DFT results

Task: estimate the r²SCAN+rVV10 result for orthorhombic Mo2ReTe8V [Imm2, #44] (-1% biaxial strain in the (010) plane).
Answer: lattice parameter a 3.499 Å, lattice constant b 28.44 Å, cell length c 6.074 Å, mass per unit volume 7.968 g/cc, mean nearest-neighbor separation 2.694 Å and minimum distance from Re to its nearest neighbors 2.679 Å

Q: What does hybrid DFT (HSE06) give for tetragonal CdCu2HfSe4 [I-42m, #121]?
A: The lattice parameter a is 5.881 Å, the cell length c is 11.45 Å, the mass per unit volume is 6.154 g/cc, the mean nearest-neighbor separation is 2.496 Å, the minimum distance from Se to its nearest neighbors is 2.465 Å and the maximum distance from Se to its first-shell neighbors is 2.658 Å.

Task: estimate the r²SCAN+D3(BJ) result for trigonal S4Sn3Te2 [P3m1, #156] (+2% biaxial strain in the (0001) plane).
Answer: lattice parameter a 3.871 Å, cell length c 18.34 Å, mass per unit volume 5.161 g/cc, mean nearest-neighbor separation 2.694 Å, minimum distance from Te to its nearest neighbors 2.883 Å and maximum distance from Te to its first-shell neighbors 2.889 Å

Task: estimate the DFT-PBEsol result for Zr4Co3NiSi4 [I-42m] (+1% biaxial strain in the (001) plane).
Answer: lattice parameter a 5.815 Å, cell length c 11.42 Å, mass per unit volume 6.131 g/cc, mean nearest-neighbor separation 2.494 Å, minimum distance from Co to its nearest neighbors 2.489 Å and maximum distance from Co to its first-shell neighbors 2.506 Å

Task: estimate the DFT (r2SCAN) result for tetragonal C4Cr4Mo2NbZr [I4mm, #107] (at 5 GPa).
Answer: lattice parameter a 4.387 Å, cell length c 14.09 Å, mass per unit volume 7.740 g/cc, mean nearest-neighbor separation 2.001 Å, minimum distance from Zr to its nearest neighbors 2.194 Å and maximum distance from Zr to its first-shell neighbors 2.222 Å

Q: What does DFT (r2SCAN) give for trigonal Cd5PbSe4Te2 [P3m1, #156]?
A: The lattice parameter a is 4.478 Å, the cell length c is 22.59 Å, the mass per unit volume is 5.674 g/cc and the mean nearest-neighbor separation is 2.719 Å.

Task: estimate the DFT (r2SCAN) result for murchisite (Cr5S6) [P-31c] (remark: not the ground state).
Answer: lattice parameter a 6.091 Å, cell length c 11.71 Å, mass per unit volume 3.993 g/cc and mean nearest-neighbor separation 2.464 Å
In experiments on it, a = 5.982, c = 11.509 Å (hP22) and the density is 4.26 g/cm³ (trigonal).

Task: estimate the hybrid DFT (HSE06) result for tetragonal BeCd3S4 [I-42m, #121].
Answer: lattice parameter a 5.635 Å, cell length c 11.14 Å, mass per unit volume 4.457 g/cc, mean nearest-neighbor separation 2.287 Å, minimum distance from S to its nearest neighbors 2.132 Å and maximum distance from S to its first-shell neighbors 2.132 Å

Task: estimate the DFT (r2SCAN) result for tetragonal CuF4Sr [I4/mcm, #140].
Answer: lattice parameter a 5.658 Å, cell length c 10.62 Å, mass per unit volume 4.439 g/cc and mean nearest-neighbor separation 1.994 Å
When it is measured, a = 5.643, c = 10.672 Å (diffraction).

Task: estimate the DFT (r2SCAN) result for tetragonal GaSiZr4 [I422, #97] (at 3 GPa).
Answer: lattice parameter a 6.605 Å, cell length c 5.339 Å, mass per unit volume 6.597 g/cc, mean nearest-neighbor separation 2.778 Å, minimum distance from Si to its nearest neighbors 2.670 Å and maximum distance from Si to its first-shell neighbors 2.832 Å

Task: estimate the DFT (r2SCAN) result for orthorhombic CrSbZr [Pnma, #62].
Answer: lattice parameter a 6.960 Å, lattice constant b 4.146 Å, cell length c 8.298 Å, mass per unit volume 7.351 g/cc, mean nearest-neighbor separation 2.771 Å and minimum distance from Cr to its nearest neighbors 2.694 Å

Q: What does r²SCAN+D3(BJ) give for monoclinic PtSe3TeV [Cm, #8]?
A: The lattice parameter a is 13.14 Å, the lattice constant b is 3.675 Å, the cell length c is 6.048 Å, the mass per unit volume is 7.627 g/cc, the mean nearest-neighbor separation is 2.486 Å and the lattice angle β of the conventional cell is 114.5 deg.

Q: What does DFT (r2SCAN) give for monoclinic GeHf3Ni2Si3 [Cm, #8]?
A: The lattice parameter a is 9.594 Å, the lattice constant b is 3.943 Å, the cell length c is 7.635 Å, the mass per unit volume is 9.874 g/cc, the mean nearest-neighbor separation is 2.388 Å and the lattice angle β of the conventional cell is 109.4 deg.

Q: What does DFT (r2SCAN) give for trigonal AlF6K2 [P-3m1, #164] (at 20 GPa)?
A: The lattice parameter a is 5.200 Å, the cell length c is 4.035 Å, the mass per unit volume is 3.852 g/cc, the mean nearest-neighbor separation is 1.922 Å, the minimum distance from F to its nearest neighbors is 1.761 Å and the maximum distance from F to its first-shell neighbors is 1.761 Å.

Task: estimate the DFT (r2SCAN) result for tetragonal OSSb [I4/mmm, #139] (at 4 GPa).
Answer: lattice parameter a 3.777 Å, cell length c 13.97 Å, mass per unit volume 5.661 g/cc, mean nearest-neighbor separation 2.180 Å, minimum distance from Sb to its nearest neighbors 2.254 Å and maximum distance from Sb to its first-shell neighbors 2.254 Å

Q: What does DFT (r2SCAN) give for Zr2W2N3 [C2/m] (-1.6% uniaxial strain along [100])?
A: The lattice parameter a is 10.63 Å, the lattice constant b is 3.101 Å, the cell length c is 5.494 Å, the mass per unit volume is 11.42 g/cc, the mean nearest-neighbor separation is 2.173 Å and the minimum distance from W to its nearest neighbors is 2.129 Å.

Task: estimate the HSE06+D3 result for monoclinic C2Cl6Zn [P21/c, #14] (at 2 GPa).
Answer: lattice parameter a 5.402 Å, lattice constant b 8.623 Å, cell length c 9.973 Å, mass per unit volume 2.505 g/cc and mean nearest-neighbor separation 1.784 Å

Q: What does DFT (r2SCAN) give for monoclinic Nb2Ta9 [C2/m, #12]?
A: The lattice parameter a is 15.53 Å, the lattice constant b is 4.669 Å, the cell length c is 5.491 Å, the mass per unit volume is 15.13 g/cc, the mean nearest-neighbor separation is 2.848 Å and the lattice angle β of the conventional cell is 90.15 deg.

Q: What does r²SCAN+D3(BJ) give for triclinic C12H12N2Te2 [P-1, #2] (at 2 GPa)?
A: The lattice parameter a is 6.461 Å, the lattice constant b is 7.133 Å, the cell length c is 7.395 Å, the mass per unit volume is 2.605 g/cc, the mean nearest-neighbor separation is 1.215 Å and the minimum distance from N to its nearest neighbors is 1.333 Å.

Q: What does DFT (r2SCAN) give for C14 TiCr2 [P63/mmc] (-2% biaxial strain in the (0001) plane)?
A: The lattice parameter a is 4.758 Å, the cell length c is 7.954 Å, the mass per unit volume is 6.468 g/cc, the mean nearest-neighbor separation is 2.500 Å, the minimum distance from Ti to its nearest neighbors is 2.789 Å and the maximum distance from Ti to its first-shell neighbors is 3.012 Å.
In experiments on unstrained TiCr2 (P63/mmc), a = 4.942, c = 7.992 Å (powder XRD).

Task: estimate the hybrid DFT (HSE06) result for orthorhombic AuKSe [Cmcm, #63].
Answer: lattice parameter a 6.576 Å, lattice constant b 8.129 Å, cell length c 7.078 Å, mass per unit volume 5.531 g/cc and mean nearest-neighbor separation 2.733 Å
In the lab, AuKSe (Cmcm) shows a = 6.494, b = 8.107, c = 6.672 Å (diffraction, on the paper's own axes).

Task: estimate the DFT (r2SCAN) result for Hf5RhRu4 [P4/mmm] (-2% biaxial strain in the (001) plane).
Answer: lattice parameter a 3.172 Å, cell length c 16.33 Å, mass per unit volume 14.15 g/cc, mean nearest-neighbor separation 2.765 Å, minimum distance from Rh to its nearest neighbors 2.791 Å and maximum distance from Rh to its first-shell neighbors 2.791 Å

Task: estimate the DFT (r2SCAN) result for orthorhombic AgAu2Bi2Ni3 [Amm2, #38].
Answer: lattice parameter a 4.123 Å, lattice constant b 6.605 Å, cell length c 10.56 Å, mass per unit volume 12.66 g/cc and mean nearest-neighbor separation 2.686 Å

Task: estimate the DFT (r2SCAN) result for Lu2SSe2 [Immm] (+2% uniaxial strain along [001]).
Answer: lattice parameter a 3.879 Å, lattice constant b 5.550 Å, cell length c 12.26 Å, mass per unit volume 6.795 g/cc, mean nearest-neighbor separation 2.745 Å and minimum distance from Lu to its nearest neighbors 2.716 Å